Computed values

Q: What does PBE+rVV10L give for 3R-NbS2 in R3m?
A: The atomic volume is 19.7 A^3/atom.

Q: What does PBEsol give for B2 Ga1 In1 N4 in P4/mmm?
A: The atomic volume is 9.0 A^3/atom.

Q: What does LDA give for Al4 Co1 Ir2 Ni1 in Cmmm?
A: The atomic volume is 12.2 A^3/atom.

Task: estimate the MACE-MPA-0 (machine-learned potential) result for Fe1 Ga2 Te4 in P-42m.
Answer: atomic volume 31.2 A^3/atom

As measured, K2SeBr6 (Fm-3m) at ambient pressure has a volume of 30.91 Å³/atom (diffraction).
Task: estimate the LDA result for K2SeBr6 (potassium hexabromoselenate) in Fm-3m (under 2 GPa pressure).
Answer: atomic volume 26.7 A^3/atom

Task: estimate the rev-vdW-DF2 result for Re1 S8 V2 W1 in Pmm2.
Answer: atomic volume 17.3 A^3/atom

Q: What does PBEsol give for Cs2 I6 W1 in Fm-3m?
A: The atomic volume is 39.4 A^3/atom.

In the lab, ZnGeN2 (Pna21) shows a volume of 11.40 Å³/atom (diffraction).
Q: What does PBE+D3+U give for orthorhombic zinc germanium nitride in Pna21?
A: The atomic volume is 11.2 A^3/atom.

Experiment gives Ta2O5 (Pmmm) a volume of 12.73 Å³/atom (diffraction).
Q: What does PBEsol give for B-tantalum pentoxide?
A: The atomic volume is 12.0 A^3/atom.

In the lab, unstrained BiVO4 (Pbcn) shows a volume of 13.51 Å³/atom (diffraction).
Q: What does MACE-MPA-0 (machine-learned potential) give for BiVO4 (bismuth vanadate) in P4/nbm ((001) plane strained biaxially by +2%)?
A: The atomic volume is 13.3 A^3/atom.

Q: What does PBEsol give for Cu2HgSiTe4 in C2?
A: The atomic volume is 27.5 A^3/atom.

Task: estimate the MACE-MPA-0 (machine-learned potential) result for Ba3 O12 Pb1 Sn4 in Pmm2.
Answer: atomic volume 14.5 A^3/atom

Q: What does rev-vdW-DF2 give for Se3 Te1 W2 in P3m1 (-3% strain applied along the [11-20] axis)?
A: The atomic volume is 21.3 A^3/atom.

Task: estimate the PBEsol result for Al2 Ga3 In1 P6 in R3 (+1% strain applied along the [1-100] axis).
Answer: atomic volume 21.1 A^3/atom

Q: What does LDA give for Ga1 O6 Sc3 in R-3?
A: The atomic volume is 10.8 A^3/atom.

Task: estimate the PBE result for Co1 Hf2 Pd3 Si4 in C222.
Answer: atomic volume 15.3 A^3/atom

Q: What does WC give for C1 Hf2 Si1 in Imm2?
A: The atomic volume is 14.4 A^3/atom.

Q: What does CHGNet 0.3.0 (machine-learned potential) give for Heusler FeCo2Ge (under 10 GPa pressure)?
A: The atomic volume is 11.1 A^3/atom.

When MgCl2 (P-3m1) is measured, the volume is 22.68 Å³/atom (diffraction).
Task: estimate the PBE+D3(BJ) result for β-MgCl2 in P-3m1.
Answer: atomic volume 22.1 A^3/atom

As measured, unstrained Sb2SeTe2 (R-3m) has a volume of 30.32 Å³/atom (302 K, diffraction).
Task: estimate the vdW-DF-cx result for Sb2SeTe2 in R3m (+2% uniaxial strain along [11-20]).
Answer: atomic volume 31.1 A^3/atom

Q: What does r²SCAN give for O8 Si3 Zr1 in P3 (+1.6% strain applied along the [0001] axis)?
A: The atomic volume is 18.5 A^3/atom.

Q: What does WC give for Cs2 F4 Hg1 in I4/mmm ((001) plane strained biaxially by +1.5%)?
A: The atomic volume is 22.6 A^3/atom.

Task: estimate the r²SCAN result for Ni2 Ru1 Si8 Ti1 in P2/m.
Answer: atomic volume 14.2 A^3/atom

Task: estimate the r²SCAN result for La1 O6 Ti2 Y1 in P4/mmm.
Answer: atomic volume 11.9 A^3/atom